Q: What does DFT (PBEsol) give for LuInGa2O6 (space group P-3m1) (remark: without LO-TO splitting)?
A: The highest optical phonon frequency at Γ is 681 cm-1.

Task: estimate the LAK result for TaWC2 (space group R-3m) (uniaxial [0001] strain of +3.6%).
Answer: theoretical E_gap 0.00 eV

Q: What does PET-OMat-S (machine-learned potential) give for In4PAs3 (space group P3m1)?
A: The minimum optical phonon frequency ω_min at the Γ point (imaginary modes negative) is 35.96 cm-1.

Q: What does DFT (PBE) give for Eu2SSe (space group R-3m)?
A: The mean Fermi speed is 1.423 10⁵ m/s and the maximum spin magnetic moment on a single atom is 6.581 Bohr magnetons.

Q: What does mBJ give for Na2CdSe2 (space group Ibam)?
A: The effective mass of electrons is 0.32 m0.

Q: What does DFT (PBEsol) give for NaCl-type strontium sulfide (P = 3 GPa)?
A: The volume is 25.3 Å³ per atom.
In the lab, SrS (Fm-3m) at ambient pressure shows a volume of 27.27 Å³/atom (diffraction).

Task: estimate the DFT-LDA result for Pd2Pt2GeSi (space group P-6m2).
Answer: DOS within ~0.2 eV of EF 0.572 states/eV per atom

Task: estimate the DFT (PBEsol) result for Mg6CdZnO8 (space group P4/mmm) (uniaxial [001] strain of +2%).
Answer: theoretical lowest direct band-gap energy E_dir 3.134 eV